Calculated properties

compound & symmetry & system & functional & remark & result & experiment \\
\hline
Sr$_2$HFCl$_2$ & P$\bar{4}$m2 & Se-for-Cl substitution, on 1 of 16 sublattice sites & r²SCAN & doubtful: two programs disagree under PBEsol & maximum atom-resolved spin moment 0.628 μB & - \\
scandium copper indium oxide ScCu$_2$InO$_4$ & R$\bar{3}$m & neutral Cu-on-Sc antisite, 32-site supercell & LAK & - & maximum atom-resolved spin moment 0.814 μB & - \\
trilayer nickelate La-438 & - & vanadium-for-Ni substitution (site 1 of 2), on 1 of 6 sublattice sites & r²SCAN & doubtful: two programs disagree under PBEsol & maximum atom-resolved spin moment 1.688 μB & - \\
chromium cobalt gallium sulfide Cr$_4$CoGaS$_8$ & F$\bar{4}$3m & - & HSE06 & - & maximum atom-resolved spin moment 2.940 μB & - \\
Rb$_2$VF$_2$Br$_4$ (101) surface & I4/mmm & thickness t = 11.6 Å & PBEsol+SOC & - & maximum atom-resolved spin moment 0.956 μB; maximum absolute local orbital moment 0.061 μB & - \\
CrAl intermetallic & Pnma & - & r²SCAN & doubtful: the cell isn't fully relaxed & maximum atom-resolved spin moment 2.478 μB & - \\
Ca2CoWO6 & Fm-3m & - & HSE03 & doubtful: the run may have ended in a false, metastable or unconverged electronic or spin state & maximum atom-resolved spin moment 1.046 μB & - \\
HCoO$_2$ (11$\bar{2}$0) surface & R$\bar{3}$m & thickness t = 11.4 Å & r²SCAN+rVV10 & - & maximum atom-resolved spin moment 2.742 μB & - \\
potassium tetrachloridoferrate(III) & P2$_1$/c & (001) slab, thickness t = 14.6 Å & r²SCAN+rVV10 & - & maximum atom-resolved spin moment 3.902 μB & - \\
LaHCl2 & R3m & neutral La vacancy, 28-atom cell & rVV10 & doubtful: differences from other cells or methods may come from unequal k-meshes, smearings or other settings & maximum atom-resolved spin moment 0.480 μB & - \\
rock-salt CrN & Fm-3m & - & PBEsol & not the ground state; doubtful: the k-mesh, or the interpolation on it, may be too coarse & maximum atom-resolved spin moment 1.781 μB & ordered moment = 2.4 μB (for Cr, in the orthorhombic phase below the Néel point, by neutron diffraction) \\
BaSbH & P1 & Si-for-Sb substitution (7-fold site), on 1 of 12 sublattice sites & SOGGA11-X & - & maximum atom-resolved spin moment 0.173 μB & - \\